DFT results

MnCr2VTe6 (space group R-3, rhombohedral)
functional: r2SCAN
formation enthalpy: -0.49 eV atom⁻¹

Ti2TaVN6 (space group P2221)
functional: r2SCAN
formation enthalpy: -1.32 eV atom⁻¹

NaBaTaTcO6 (space group F-43m, cubic), (100) surface plane
functional: r2SCAN
remark: may be polar
E_surf: 1.26 J m-2

NbCo2 (space group I4/mmm, tetragonal)
functional: r2SCAN+rVV10
crystallographic density Dx: 8.75 g/cc
energy above the lowest-energy combination of other phases: 47 meV/atom
cohesive energy: 5.62 eV atom⁻¹
DOS at EF: 0.57 per eV per atom

MoCuAsS (space group R3m, rhombohedral)
functional: r2SCAN+rVV10
calculated Eg: 0.31 eV

indium(II) selenide (space group R-3, rhombohedral), (11-20) surface plane
functional: r2SCAN+rVV10
remark: may be polar
E_surf: 0.40 J m-2

Ru4As3 (space group Pnma, orthorhombic)
functional: r2SCAN
crystallographic density Dx: 9.73 g/cc
energy above the lowest-energy combination of other phases: 137 meV/atom
cohesive energy: 4.98 eV atom⁻¹
DOS at EF: 0.85 per eV per atom

Ir4Ge3 (space group I4/mmm, tetragonal)
functional: r2SCAN
remark: the magnetic order is undecided
magnetization M: 0.19 Bohr magnetons per atom

TiNb4Te8 (space group P6_3/mmc, hexagonal), double counting: fixed, bands: r2scan, kelvin: 600
functional: r2SCAN+DMFT at 600 K with a fixed double counting, paramagnetic
paramagnetic DMFT band gap: 0.0 eV
largest long-lived local moment along one axis in paramagnetic DMFT: 0.78 Bohr magnetons
largest instantaneous local magnetic moment along one axis from DMFT: 1.74 Bohr magnetons

dimolybdenum pentoxide (space group P-1, triclinic)
functional: r2SCAN+U
remark: not an altermagnet
maximum spin polarization of the current over all directions: 0.00 %
maximum altermagnetic splitting ΔE_max: 0.00 eV
average altermagnetic spin splitting: 0.000 eV

ScZnCH (space group R-3m, rhombohedral)
functional: r2SCAN
crystallographic density Dx: 4.72 g/cc
energy above the lowest-energy combination of other phases: 159 meV/atom
cohesive energy: 4.18 eV atom⁻¹
DOS at EF: 0.08 per eV per atom

La2PdAg2Bi4 (space group P4mm)
functional: r2SCAN+rVV10
formation enthalpy: -0.61 eV atom⁻¹

Pd3Hg5Te (space group I-4m2, tetragonal)
functional: r2SCAN+rVV10
shear modulus: 20.8 GPa
E-modulus: 57.8 GPa

YCo4Si (space group P-6m2)
functional: r2SCAN
magnetization M: 0.93 Bohr magnetons per atom
experiment: YCo4Si (alloy, P6/mmm): saturation moment per atom = 0.4491 μB (5 K, SQUID saturation magnetisation)

MnTiO(PO4) (space group C2/c, monoclinic)
functional: r2SCAN+U
crystallographic density Dx: 3.77 g/cc
energy above the lowest-energy combination of other phases: 16 meV/atom

Ca2NiMoO6 (space group P-1)
functional: r2SCAN+U
formation enthalpy: -2.38 eV atom⁻¹

Ti2Fe2C (space group Fd-3m, cubic)
functional: r2SCAN
magnetization M: 0.79 Bohr magnetons per atom

Ba3PbSe4 (space group Pm-3m, cubic)
functional: r2SCAN+rVV10
formation enthalpy: -1.94 eV atom⁻¹

Ti3CrC (space group P2/m, monoclinic)
functional: r2SCAN
formation enthalpy: -0.38 eV atom⁻¹

U3N5 (space group Cmcm, orthorhombic)
functional: r2SCAN
cell volume per atom: 16.9 Å3/atom

Cr2Mn3 (space group I4/mmm, tetragonal), (101) surface plane
functional: r2SCAN+rVV10
E_surf: 2.08 J m-2

Zn2OS (space group P2_1, monoclinic), spin-restricted
functional: r2SCAN+rVV10
formation enthalpy: -1.25 eV atom⁻¹

Ni3VO5 (space group P-1, triclinic)
functional: r2SCAN+U
crystallographic density Dx: 5.70 g/cc
energy above the lowest-energy combination of other phases: 22 meV/atom

Nb3V3S8 (space group Pmm2, orthorhombic)
functional: r2SCAN+rVV10
maximum local magnetic moment: 2.06 Bohr magnetons
saturation magnetic polarisation Js: 0.00 T
energy of the lowest non-ferromagnetic order relative to the ferromagnetic state: -145 meV per magnetic atom

silver chromium disulfide (space group P6_3mc, hexagonal), (10-11) surface plane
functional: r2SCAN
remark: may be polar
E_surf: 0.64 J m-2

Fe3ScO6 (space group Cm)
functional: r2SCAN+U
maximum local magnetic moment: 3.93 Bohr magnetons
saturation magnetic polarisation Js: 0.00 T
energy of the lowest non-ferromagnetic order relative to the ferromagnetic state: -188 meV per magnetic atom

Sc2Zr3S5 (space group P-6m2, hexagonal)
functional: r2SCAN+rVV10
magnetization M: 0.00 Bohr magnetons per atom

CaCr6Sn (space group R-3, rhombohedral)
functional: r2SCAN
formation enthalpy: 0.32 eV atom⁻¹

BiWO4 (space group Pna2_1, orthorhombic), transition: Néel
functional: HSE06 fit to orders, Monte Carlo
Néel temperature from HSE06 energy mapping: 64 K

CuMgNiCoSe4 (space group P-6m2, hexagonal)
functional: r2SCAN+rVV10
maximum local magnetic moment: 2.25 Bohr magnetons
saturation magnetic polarisation Js: 0.00 T
abs((N_↑ − N_↓)/(N_↑ + N_↓)) at EF: 0.00 %
energy of the lowest non-ferromagnetic order relative to the ferromagnetic state: -38 meV per magnetic atom

Ba2MnF7 (space group C2/c)
functional: r2SCAN+U
calculated Eg: 2.70 eV

cinnabar mercury(II) telluride
functional: r2SCAN+rVV10
cell volume per atom: 30.8 Å3/atom
experiment: HgTe (F-43m): volume = 33.70 Å³/atom (diffraction)